When Ti (titanium) (Fm-3m) is calculated with r²SCAN, the elastic stiffness coefficient c44 is 66.85 GPa. When SrCaVO4 (I4mm) is calculated with MACE-MPA-0 (machine-learned potential), the elastic stiffness coefficient c44 is 58.91 GPa. When Fe (Fm-3m) is calculated with PBEsol (remark: doubtful), the elastic stiffness coefficient c44 is 266.1 GPa, the VRH Poisson's ratio is 0.253, the polycrystalline longitudinal sound velocity is 7.794 km s⁻¹, the transverse acoustic velocity vT in polycrystalline form is 4.485 km s⁻¹ and the ΘD (elastic) is 691.6 K. Experimentally, Fe (Im-3m) has a longitudinal speed of sound of 5.85 km/s (polycrystal, 293 K), a transverse speed of sound of 3240 m/s, or 3.24 km/s (298 K, Armco iron) and a Debye temperature of 457 K (calorimetric, from low-temperature heat capacity). Experimentally, Fe (α, Im-3m) has a Poisson's ratio of 0.28 (293 K). We ran SevenNet-0 (machine-learned potential) on ScBi2AlO6 (R3) and found that its elastic stiffness coefficient c44 is 44.71 GPa, its VRH Poisson's ratio is 0.288, its polycrystalline longitudinal sound velocity is 4.700 km s⁻¹, its transverse acoustic velocity vT in polycrystalline form is 2.563 km s⁻¹ and its ΘD (elastic) is 365.2 K. We ran PET-MAD-S 1.6 (machine-learned potential) on Y2InN3 (P-3m1) and found that its elastic stiffness coefficient c44 is 73.17 GPa, its VRH Poisson's ratio is 0.279, its polycrystalline longitudinal sound velocity is 6.595 km s⁻¹, its transverse acoustic velocity vT in polycrystalline form is 3.652 km s⁻¹ and its ΘD (elastic) is 503.5 K. When FeCoNi2 (R-3m) is calculated with EAM (force field), the elastic stiffness coefficient c44 is 53.76 GPa, the VRH Poisson's ratio is 0.327, the polycrystalline longitudinal sound velocity is 5.286 km s⁻¹, the transverse acoustic velocity vT in polycrystalline form is 2.681 km s⁻¹ and the ΘD (elastic) is 400.9 K. We ran r²SCAN on Mo (Im-3m) and found that its elastic stiffness coefficient c44 is 107.6 GPa. As measured, Mo (Im-3m) has a C44 of 110 GPa (single crystal, 293 K, ultrasonic). We ran PET-OMat-S (machine-learned potential) on CoAg2Al (R-3m) and found that its elastic stiffness coefficient c44 is 28.05 GPa, its VRH Poisson's ratio is 0.373, its polycrystalline longitudinal sound velocity is 4.377 km s⁻¹, its transverse acoustic velocity vT in polycrystalline form is 1.969 km s⁻¹ and its ΘD (elastic) is 264.5 K. When Ag (elemental silver) is calculated with r²SCAN, the elastic stiffness coefficient c44 is 45.23 GPa, the VRH Poisson's ratio is 0.369, the polycrystalline longitudinal sound velocity is 3.712 km s⁻¹, the transverse acoustic velocity vT in polycrystalline form is 1.689 km s⁻¹ and the ΘD (elastic) is 219.2 K. Measurements on it find a C44 of 44 GPa (fcc, single crystal), a Poisson's ratio of 0.36 (polycrystal, 298 K), a longitudinal speed of sound of 3660 m/s, a transverse speed of sound of 1610 m/s (298 K) and a Debye temperature of 215 K (fcc). We ran PET-OMat-S (machine-learned potential) on TaWRu6 (P4/mmm) and found that its elastic stiffness coefficient c44 is 179.9 GPa, its VRH Poisson's ratio is 0.289, its polycrystalline longitudinal sound velocity is 5.748 km s⁻¹, its transverse acoustic velocity vT in polycrystalline form is 3.133 km s⁻¹ and its ΘD (elastic) is 425.8 K. When Mg2HfZrSi2 (P-3m1) is calculated with SevenNet-l3i5 (machine-learned potential), the elastic stiffness coefficient c44 is 45.18 GPa. We ran PET-MAD-S 1.6 (machine-learned potential) on Ga3NPAs (P3m1) and found that its elastic stiffness coefficient c44 is 46.42 GPa, its VRH Poisson's ratio is 0.274, its Vickers hardness predicted by an empirical model is 7.437 GPa, its polycrystalline longitudinal sound velocity is 5.582 km s⁻¹, its transverse acoustic velocity vT in polycrystalline form is 3.115 km s⁻¹ and its ΘD (elastic) is 394.4 K. When Ga2CO (P-6m2) is calculated with SevenNet-l3i5 (machine-learned potential), the elastic stiffness coefficient c44 is 78.34 GPa, the VRH Poisson's ratio is 0.336, the polycrystalline longitudinal sound velocity is 6.489 km s⁻¹, the transverse acoustic velocity vT in polycrystalline form is 3.223 km s⁻¹ and the ΘD (elastic) is 472.2 K. We ran GFN1-xTB (tight binding) on Ge3Si (P-4m2) and found that its elastic stiffness coefficient c44 is 43.62 GPa, its VRH Poisson's ratio is 0.285, its Vickers hardness predicted by an empirical model is 5.513 GPa, its polycrystalline longitudinal sound velocity is 5.309 km s⁻¹, its transverse acoustic velocity vT in polycrystalline form is 2.912 km s⁻¹ and its ΘD (elastic) is 336.4 K. When Mg4CuS5 (I4/mmm) is calculated with SevenNet-0 (machine-learned potential), the elastic stiffness coefficient c44 is 34.56 GPa, the VRH Poisson's ratio is 0.292, the polycrystalline longitudinal sound velocity is 6.060 km s⁻¹, the transverse acoustic velocity vT in polycrystalline form is 3.283 km s⁻¹ and the ΘD (elastic) is 422.3 K. We ran PET-OMAD-S (machine-learned potential) on Re3As2S3 (P-62m) and found that its elastic stiffness coefficient c44 is 49.96 GPa. We ran PBE on Pt (platinum) and found that its elastic stiffness coefficient c44 is 63.70 GPa, its VRH Poisson's ratio is 0.398, its polycrystalline longitudinal sound velocity is 3.945 km s⁻¹, its transverse acoustic velocity vT in polycrystalline form is 1.623 km s⁻¹ and its ΘD (elastic) is 218.8 K. In experiments on Pt (Fm-3m), the C44 is 76.5 GPa (fcc), the Poisson's ratio is 0.39 (298 K), the longitudinal speed of sound is 3.96 km/s (polycrystal, 293 K), the transverse speed of sound is 1.67 km/s (298 K) and the Debye temperature is 225 K (fcc, 298 K). When Pb3Ge5 (P3m1) is calculated with PET-MAD-S 1.6 (machine-learned potential), the elastic stiffness coefficient c44 is 1.16 GPa. When ordered Hg0.5Zn0.5Se (P3m1) is calculated with PBEsol, the elastic stiffness coefficient c44 is 16.78 GPa, the VRH Poisson's ratio is 0.349, the polycrystalline longitudinal sound velocity is 3.424 km s⁻¹, the transverse acoustic velocity vT in polycrystalline form is 1.650 km s⁻¹ and the ΘD (elastic) is 187.4 K. When TiSiC2 (P3m1) is calculated with PET-OMAD-S (machine-learned potential), the elastic stiffness coefficient c44 is 52.11 GPa. We ran PET-MAD-S 1.6+D3(BJ) (machine-learned potential) on In4SeS3 (P3m1) and found that its elastic stiffness coefficient c44 is 10.05 GPa and its VRH Poisson's ratio is 0.281. When TiMoN2 (P-3m1) is calculated with SevenNet-l3i5 (machine-learned potential), the elastic stiffness coefficient c44 is 59.19 GPa, the VRH Poisson's ratio is 0.358, the polycrystalline longitudinal sound velocity is 7.351 km s⁻¹, the transverse acoustic velocity vT in polycrystalline form is 3.460 km s⁻¹ and the ΘD (elastic) is 535.8 K. We ran PBE on NbAs (niobium arsenide) (I41md) and found that its elastic stiffness coefficient c44 is 72.50 GPa, its VRH Poisson's ratio is 0.279, its polycrystalline longitudinal sound velocity is 5.875 km s⁻¹, its transverse acoustic velocity vT in polycrystalline form is 3.251 km s⁻¹ and its ΘD (elastic) is 412.9 K. Experimentally, NbAs (I41md) has a Debye temperature of 450 K (Weyl semimetal phase, single crystal, calorimetric, thermal relaxation calorimetry). When Mn6SSe4Te (P3m1) is calculated with PET-OMat-S (machine-learned potential), the elastic stiffness coefficient c44 is 7.07 GPa, the VRH Poisson's ratio is 0.377, the polycrystalline longitudinal sound velocity is 3.748 km s⁻¹, the transverse acoustic velocity vT in polycrystalline form is 1.665 km s⁻¹ and the ΘD (elastic) is 188.1 K.